Computed values

Compound  Space group  System  Functional  EA [eV]  lab value
Ge(001) surface  -  d_slab = 4.3 Å, hydrogen termination  DFT (LDA)  3.23  -
Pb3S2Se  Imm2  (100) surface, 4.3 Å film  DFT-PBE  3.21  -
orthorhombic GeS  Pnma, #62  atomically thin sheet, 4-layer-thick film  DFT (LDA)  3.87  GeS (Pnma): electron affinity 4.11 eV (photoemission ionisation energy minus band gap)
BeZn2S3(11-20) surface  P3m1, #156  3.7 Å slab  DFT-PBEsol  2.99  -
α-quartz SiO2(0001) surface  P3_221, #154  7.3 Å slab  DFT-r2SCAN  4.45  SiO2 (amorphous): electron affinity 0.9 eV (298 K)
InN(10-10) surface  -  12.4 Å slab  DFT-PBE  4.91  InN (P63mc): electron affinity 5.7 eV
CdHgZnTe3(100) surface  Imm2, #44  6.7 Å slab  DFT-r2SCAN  3.82  -
CrSBr  Pmmn, #59  atomically thin sheet, 2-layer-thick film  SCAN  5.18  -
clinoenstatite-type MgGeO3(001) surface  -  7.6 Å slab  DFT-PBEsol  4.85  -
Sr2F3Cl(11-20) surface  R3m, #160  6.3 Å slab  PBE+D3(BJ)  1.39  -
Mg4SeTe3  Cm  (010) surface, 9.0 Å film  DFT (LDA)  3.55  -
In5P2AsSb2(11-20) surface  R3m, #160  4.4 Å slab  DFT-PBEsol  3.66  -